formula; space group; case; lab value; theory; remark; result
MgCuZn2; P63/mmc, no. 194; -; -; PET-MAD-S 1.6 (machine-learned potential); -; lowest optical phonon at the zone centre (negative if imaginary) 44.26 cm⁻¹
AgSnSb; F-43m, no. 216; uniaxial [001] strain of +0.75%; -; PBEsol+D3(BJ); -; lowest optical phonon at the zone centre (negative if imaginary) 81.53 cm⁻¹
SrHfO3 (strontium hafnium oxide); R-3, no. 148; biaxial ε∥ = +1%, (0001) plane; SrHfO3 (Pnma): band gap 6.1 eV (film, spectroscopic ellipsometry); PBEsol; -; computed smallest direct gap 4.499 eV
Ti2PtNiGe2; R3m, no. 160; uniaxial [0001] strain of -2%; -; TASK; -; computed band gap 1.02 eV
NiCu4; I4/m, no. 87; biaxial ε∥ = +1.2%, (001) plane; -; r2SCAN; -; strain normal to the (001) plane -1.730 %
ScAl5N6; P-4m2, no. 115; biaxial ε∥ = -1.6%, (110) plane; -; MS1; -; "energy relative to the unstrained cell 4.991 meV/atom; mean in-plane stress, positive in tension -4.322 GPa"
pyrochlore Lu2Ti2O7; Fd-3m; +1% uniaxial strain along [001], other dimensions held; -; rev-vdW-DF2; -; computed smallest direct gap 2.631 eV
Al2ZrO5; Cmcm, no. 63; biaxial ε∥ = +0.5%, (001) plane; -; HSE06; -; computed band gap 6.45 eV
ScZrRuFe; F-43m, no. 216; biaxial ε∥ = -2.25%, (001) plane; -; r2SCAN; -; volume 15.6 Å³ per atom
Cu3GeS4; I-42m; on the lattice of Ag3GeS4; -; PBEsol; -; density of states within about 0.2 eV of the Fermi level 0.741 states/eV per atom
HfAuZn2; F-43m; -; -; r2SCAN; -; "density 12.63 g/cm³; mean distance to the nearest neighbour 2.785 Å; lattice constant a 6.432 Å; mean distance from the Au site to its 8 nearest neighbours 2.785 Å"
CsPbCl3 (caesium lead chloride); I4/mcm, no. 140; -; CsPbCl3 (Pm-3m): volume 35.22 Å³/atom (diffraction); HSE06; -; volume 36.1 Å³ per atom
Sr6SnGeNF; F-43m, no. 216; -; -; SG4; -; lowest optical phonon at the zone centre (negative if imaginary) -35.69 cm⁻¹
Zr6NiIn2; P-62m, no. 189; -; -; PBEsol; -; "density of states within about 0.2 eV of the Fermi level 1.277 states/eV per atom; shear modulus (Hill average) 45.08 GPa; Young's modulus (Hill average) 118.9 GPa; elastic constant C11 174.2 GPa; elastic constant C12 79.51 GPa; elastic constant C13 79.20 GPa"
SrMgAl4; P6/mmm, no. 191; -; -; r2SCAN; -; density of states within about 0.2 eV of the Fermi level 0.476 states/eV per atom
VTaGe4; C2/m, no. 12; pressurized to 5 GPa; -; HSE06; -; lowest optical phonon at the zone centre (negative if imaginary) 141.8 cm⁻¹
ordered Sn0.6Ge0.2Si0.2; R3m, no. 160; -; -; LDA; doubtful: it includes the strain energy of another functional's geometry; formation energy 0.09 eV per atom
HfTiCoNi; Amm2, no. 38; using the HfZrCoNi cell parameters; -; PBEsol; without LO-TO splitting; highest zone-center phonon frequency 214 cm⁻¹
GaB2P2Sb; P3m1, no. 156; pressurized to 20 GPa; -; r2SCAN; -; computed band gap 0.00 eV
Sn3Si7; R3m; on the lattice of Ge3Si7; -; r2SCAN; -; density of states within about 0.2 eV of the Fermi level 0.084 states/eV per atom
NaTlFe2Se4; C2, no. 5; -; -; PBEsol; -; volume 23.6 Å³ per atom
AgSbS2 (silver antimony disulfide); Pnma, no. 62; -; -; r2SCAN; -; "lowest optical phonon at the zone centre (negative if imaginary) 15.10 cm⁻¹; mean electronic relative permittivity 9.315; long-wavelength refractive index (mean over directions) 3.052"
InAsO4 (indium orthoarsenate); I41/a, no. 88; -; -; AK13; -; mean electron effective mass 0.28 electron masses
Ag2GaSn; P4/mmm, no. 123; -; -; PBEsol; -; computed band gap 0.00 eV
NaSnAs; P3m1, no. 156; -; -; PET-OMat-S+D3(BJ) (machine-learned potential); without LO-TO splitting; highest zone-center phonon frequency 212 cm⁻¹
Cd4BeS5; I-4m2, no. 119; -; -; MS1; -; computed band gap 1.87 eV
LaAuZn2Ge; I4mm, no. 107; -; -; r2SCAN; -; resistivity at 300 K 25.3 μΩ cm
SnSeTe; P-3m1, no. 164; biaxial ε∥ = -3%, (0001) plane; -; HSE06; -; density of states within about 0.2 eV of the Fermi level 0.283 states/eV per atom
RbMgCl3 (rubidium magnesium trichloride); Pm-3m, no. 221; biaxial ε∥ = -1%, (110) plane; -; r2SCAN+D4; -; "energy relative to the unstrained cell 1.186 meV/atom; mean in-plane stress, positive in tension -0.779 GPa"
BaInO6I; P312; -; -; HSE06; -; computed smallest direct gap 4.267 eV
Ti2W; I4/mmm, no. 139; biaxial ε∥ = -3%, (001) plane; -; EAM (force field); doubtful: it relaxed to a cell whose proportions differ from the given one's by over 8%; "energy relative to the unstrained cell 3.352 meV/atom; mean in-plane stress, positive in tension 2.463 GPa"
Eu2FeH6; Fm-3m, no. 225; biaxial ε∥ = -1%, (001) plane; -; r2SCAN; -; lowest optical phonon at the zone centre (negative if imaginary) 104.7 cm⁻¹